Calculated properties

tetragonal Sc3S4 in I4/mmm, -0.8% biaxial strain in the (100) plane by BEEF-vdW → density of electronic states g(E) within roughly 0.2 eV on either side of the Fermi level 0.297 states/eV per atom, total energy per atom referenced to zero strain 1.754 meV per atom, mean in-plane normal stress in the tension-positive convention -1.686 GPa
hexagonal Ca2Ag8ZnHg in P-6m2 by PET-MAD-S 1.6 (machine-learned potential) → bulk elastic modulus 66 GPa
CaO, -1.6% uniaxial strain along [110] by r2SCAN → softest optical mode frequency at q = 0 (negative if unstable) 274.1 1/cm, average electronic part of the relative permittivity 3.528, orientationally averaged refractive index in the long-wavelength limit 1.878; vs expt.: unstrained CaO (Fm-3m): electronic permittivity 3.27, refractive index 1.837 (single crystal, at 589 nm, 298 K)
InP, +1.6% uniaxial strain along [110] by OFR2 → volume per atom 25.6 A^3/atom; vs expt.: unstrained InP (F-43m): volume 25.41 Å³/atom (diffraction)
tetragonal WMo2Pt in P42/mmc by MACE-MPA-0 (machine-learned potential) → polycrystalline shear modulus in the Voigt-Reuss-Hill approximation 87.81 GPa, E_Hill 242.2 GPa, stiffness matrix element C11 497.5 GPa, stiffness matrix element C12 237.6 GPa, stiffness matrix element C13 248.3 GPa, stiffness matrix element C33 540.3 GPa
monoclinic Sn6S5Se in C2/m by mTASK (remark: doubtful: so small a gap may close between the k-points) → calculated energy band gap 0.04 eV
TlInCd2F4Cl2 in I4mm by rVV10 → average electron effective mass 0.58 mₑ
rhombohedral Y2Ga2AlSb5 in R3m by r²SCAN+D3(BJ) → heat of formation -0.35 eV/atom
hexagonal TlCoCl3 in P63/mmc, -1.6% biaxial strain in the (10-10) plane by PBEsol+DMFT → largest local d moment surviving at long times in the paramagnet 2.833 μB, largest unscreened (instantaneous) d-shell local moment 2.864 μB
orthorhombic VW3 in Immm by r2SCAN → density of electronic states g(E) within roughly 0.2 eV on either side of the Fermi level 0.393 states/eV per atom, Fermi velocity averaged over the Fermi surface 7.105 10⁵ m/s, direction-averaged Drude plasma frequency 6.546 eV, mean ρ0 × λ over crystal directions 10.07 10⁻¹⁶ Ω m², total-energy difference E − E_Fm-3m 6.25 meV per atom
zinc-blende BeSe by PBEsol → calculated minimum vertical band gap 4.288 eV; vs expt.: smallest direct gap 5.5 eV (zincblende, direct gap at zone centre)
tetragonal Ba3Mg2Zn in P4/mmm by optB86b-vdW → calculated energy band gap 0.00 eV
cubic BaF2 in Fm-3m by PET-MAD-S 1.6 (machine-learned potential) → heat of formation -4.23 eV/atom; vs expt.: formation enthalpy -1207.1 kJ/mol (298 K)
Hf2PtS4Se2 in P3m1 by MACE-MPA-0+D3(BJ) (machine-learned potential) → bulk elastic modulus 39 GPa
orthorhombic BaCaZnTe3 in Cmcm by WC → calculated minimum vertical band gap 1.483 eV
alpha-Sr2CrO4 in I4/mmm by PBEsol → softest optical mode frequency at q = 0 (negative if unstable) 127.4 1/cm
trigonal EuMn2P2 in P-3m1 by HSE12s → net magnetization 3.40 μB per atom
orthorhombic Al4NP3 in Amm2 by PET-OMAD-S (machine-learned potential) → volume per atom 17.5 A^3/atom
monoclinic In4Al2NSbAs4 in Pm, +1.5% uniaxial strain along [100], other dimensions held by PBEsol → calculated energy band gap 0.00 eV
cubic MnRh in Pm-3m by r2SCAN → lattice parameter a 3.022 Å, D_calc 9.493 g/cc, mean nearest-neighbour distance 2.618 Å; vs expt.: a = 3.051 Å (β (CsCl type), quenched from 900/550 °C)
zinc-blende MgO by r2SCAN → volume per atom 11.9 A^3/atom; vs expt.: MgO (Fm-3m): volume 9.34 Å³/atom (296 K, diffraction)
TaTiMn in Imma by r2SCAN → softest optical mode frequency at q = 0 (negative if unstable) 113.0 1/cm
monoclinic HfTi2Te3H6 in Cm by PBEsol+DMFT → largest local d moment surviving at long times in the paramagnet 0.061 μB, largest unscreened (instantaneous) d-shell local moment 1.586 μB
CuAgB2S4 in I-4 by PBEsol → heat of formation -0.33 eV/atom
monoclinic Mg2HgS3 in Cc by PET-OMAD-S (machine-learned potential) → θD from the mean sound velocity 237.0 K
LaAg2Si2 in Fmmm by HSE06 → volume per atom 19.8 A^3/atom; vs expt.: LaAg2Si2 (I4/mmm): volume 19.63 Å³/atom (diffraction)
orthorhombic Cs2NaAlBr3F3 in Fmm2 by PET-MAD-S 1.6 (machine-learned potential) → heat of formation -2.61 eV/atom
hexagonal Nb4C2SnS in P-6m2 by r2SCAN → heat of formation -0.76 eV/atom
NaCl-type MgSe, +3.6% uniaxial strain along [001] by LDA → volume per atom 20.0 A^3/atom
Pb2Nb2O7 in C2/m by r2SCAN → heat of formation -2.32 eV/atom
tetragonal LaCuIn3 in I4mm by HSEsol → density of electronic states g(E) within roughly 0.2 eV on either side of the Fermi level 0.274 states/eV per atom
ZrTiMo in P3m1 by HSE06 (remark: without LO-TO splitting) → top zone-centre optical mode 224 1/cm